Simulation summary

formula	symmetry	case	functional	remark	result	observed
B2 AgMg	-	-	GGA-PBE	-	density of states within about 0.2 eV of the Fermi level 0.288 states/eV per atom; mean Fermi velocity 12.62 10⁵ m/s; shear modulus (Hill average) 28.70 GPa; Young's modulus (Hill average) 74.96 GPa; elastic constant C11 81.31 GPa; elastic constant C12 55.89 GPa	C11 = 85.35 GPa (beta', single crystal, 200 K), C12 = 56.35 GPa (single crystal, 300 K, ultrasonic pulse-echo)
TaSi7C8	No. 160	-	GGA-PBEsol	-	calculated band gap 0.0 eV	-
M-type lutetium tantalate	-	-	SevenNet-0 (machine-learned potential)	-	energy relative to the P-4m2 structure -177.9 meV/atom	-
TaNb2WCo8	No. 160	ferromagnetic configuration	LAK	-	magnetic moment 1.3 μB per atom	-
W4GaS8	No. 216	-	GFN1-xTB (tight binding)	-	volume 18 Å³ per atom	-
La2TiBiO6	No. 146	at p = 4 GPa	HSE06 hybrid DFT	-	largest spin moment on one atom 0.106 μB	-
Li2CO3	C2/m	-	GGA-PBE	-	volume 9 Å³ per atom	Li2CO3 (C2/c): volume = 9.73 Å³/atom (diffraction)
PbSiGeC	No. 160	-	WC	-	formation energy 0.6 eV per atom	-
ZrSeTe	-	sheet, +1.6% uniaxial strain in its plane, at right angles to a shortest lattice vector	rSCAN	-	work function 5.0 eV	-
ZrPtSe4	P21/m	-	rev-vdW-DF2	-	formation energy -0.8 eV per atom	-
Hf3Zr2C4N	No. 8	-3% isotropic strain within the (100) plane	GGA-PBEsol	-	lattice constant a 10.89 Å; lattice constant b 3.163 Å; lattice constant c 7.748 Å; density 11.05 g/cm³; mean distance to the nearest neighbour 2.246 Å; shortest distance from Zr to its first shell of neighbours 2.254 Å	-
TaWMoAsP2	No. 8	-	DFT-LDA	-	formation energy -0.6 eV per atom	-
Fe3Sn	No. 225	-	GGA-PBEsol	-	volume 13 Å³ per atom	Fe3Sn (P63/mmc): volume = 13.98 Å³/atom (diffraction)
WReS4	-	2D sheet, +2% in-plane uniaxial strain perpendicular to the shortest lattice vector	r2SCAN meta-GGA	-	work function 4.5 eV	-
AlBNAs	No. 160	at p = 2 GPa	r2SCAN+rVV10	-	density of states within about 0.2 eV of the Fermi level 0.141 states/eV per atom	-
α-aluminum fluoride	-	-	rSCAN	doubtful	hole mass (harmonic mean over directions) 5.216 m_e	-
Hf3ZrCN3	No. 6	+1.6% strain applied along the [100] axis	GGA-PBEsol	-	lattice constant a 5.515 Å; lattice constant b 3.148 Å; lattice constant c 5.441 Å; density 11.97 g/cm³; mean distance to the nearest neighbour 2.265 Å; shortest distance from C to its first shell of neighbours 2.256 Å	-
BiCl	C2/m	-	r2SCAN+D3(BJ)	-	hole mass (harmonic mean over directions) 0.321 m_e	-
W2Mo2S7Se	No. 8	-	PET-OMat-S+D3(BJ) (machine-learned potential)	-	formation energy -0.9 eV per atom	-
InGa3Se2S2	No. 156	at p = 3 GPa	PBE+D3(BJ)	doubtful	mean electronic relative permittivity 7.966; long-wavelength refractive index (mean over directions) 2.822	-
HfCrC	No. 62	-	MACE-MPA-0 (machine-learned potential)	without LO-TO splitting	highest zone-center phonon 482 cm⁻¹	-
CuInW2O8	No. 3	-	GGA-PBE	doubtful	electron effective mass 1.91 electron masses	-
Mn2FeP2O8	No. 14	-	r2SCAN meta-GGA	-	largest spin moment on one atom 4.580 μB	-
Ba4ScSbTa2O12	No. 123	-1% strain applied along the [110] axis	SevenNet-0 (machine-learned potential)	-	energy relative to the unstrained cell 1.003 meV/atom; uniaxial stress, positive in tension -2.178 GPa	-